| formula | space group | method | remark | average volume per atom [A^3/atom] | expt. |
|---|---|---|---|---|---|
| EuGeN2 | P3m1 | DFT-PBEsol | - | 15.4 | - |
| ordered Ti₀.₅Zr₀.₅GeSi | #22 | PET-OMAD-S (machine-learned potential) | - | 15.9 | - |
| ordered AlSb₀.₅As₀.₅ | #115 | DFT-PBE | - | 26.7 | - |
| InSn₃ | #139 | MACE-MPA-0 (machine-learned potential) | doubtful: it relaxed to a cell whose proportions differ from the given one's by over 8% | 27.5 | - |
| In2AlAs3 | I-4m2 | PET-OMat-S (machine-learned potential) | - | 27.4 | - |
| NiIrGe | #129 | DFT-PBEsol | - | 13.1 | - |
| PbSi₃Ge₄ | #215 | PET-MAD-S 1.6 (machine-learned potential) | - | 23.7 | - |
| MgZnRh4O8 | F-43m | DFT-PBE | - | 11.4 | - |
| CoNiSi₄ | #123 | SevenNet-0 (machine-learned potential) | - | 13.1 | - |
| Nb₅VAs₂ | #115 | PET-OMAD-S (machine-learned potential) | - | 16.0 | - |
| hcp Zn | P63/mmc | DFT-PBEsol | doubtful: the k-mesh, or the interpolation on it, may be too coarse | 14.2 | volume = 15.21 Å³/atom (diffraction) |
| Co₂Cu | #12 | DFT (LDA) | - | 10.3 | - |
| ordered Mg₀.₈Cd₀.₂O | #71 | SevenNet-0 (machine-learned potential) | - | 10.5 | - |
| PtPdSi₂ | #31 | PET-MAD-S 1.6 (machine-learned potential) | - | 14.9 | - |
| ordered ZnSe₀.₅S₀.₅ | #115 | DFT (LDA) | - | 20.1 | - |
| aluminum antimonide | - | DFT-PBEsol | - | 29.2 | volume = 28.86 Å³/atom (diffraction) |
| ordered In₀.₅Al₀.₅Sb | #115 | PET-MAD-S 1.6+D3(BJ) (machine-learned potential) | - | 31.6 | - |
| lithium thiogallate | #122 | DFT-PBE | - | 20.7 | LiGaS2 (Pna21): volume = 20.01 Å³/atom (diffraction) |
| corundum-type indium oxide | #167 | PET-OMAD-S+D3(BJ) (machine-learned potential) | - | 12.6 | volume = 12.61 Å³/atom (diffraction) |
| B1 lutetium nitride | - | DFT (LDA) | - | 12.7 | volume = 13.53 Å³/atom (diffraction) |
| strontium zinc tungstate | #14 | CHGNet 0.3.0 (machine-learned potential) | - | 13.1 | volume = 12.52 Å³/atom (diffraction) |
| Ta2Nb2C3N | P3m1 | PET-OMat-S (machine-learned potential) | - | 11.2 | - |
| indium phosphide | - | PBE+D4 | - | 25.5 | volume = 25.27 Å³/atom (diffraction) |
| TiCoSi | #62 | DFT-PBE | - | 13.0 | - |
| InGa2Al2Sb5 | R3m | DFT-r2SCAN | - | 30.3 | - |
| In | Im-3m | DFT-PBEsol | - | 25.4 | In (I4/mmm): volume = 26.14 Å³/atom (diffraction) |
| ZrLi | P4/nmm | DFT-PBEsol | - | 20.9 | - |
| Na2PbO2 | P212121 | DFT-PBEsol | - | 16.7 | - |
| Ti4Ta2HfVSi8 | Cmmm | PET-OMat-S (machine-learned potential) | - | 15.2 | - |
| cubic CsPbBr3 | Pm-3m | PET-OMat-S (machine-learned potential) | - | 43.3 | volume = 40.45 Å³/atom (diffraction) |
| ordered Sc₀.₅Al₀.₂₅Ga₀.₂₅N | #8 | DFT-PBE | - | 10.4 | - |
| antifluorite Li2Se | Fm-3m | DFT-PBEsol | - | 17.5 | volume = 18.05 Å³/atom (diffraction) |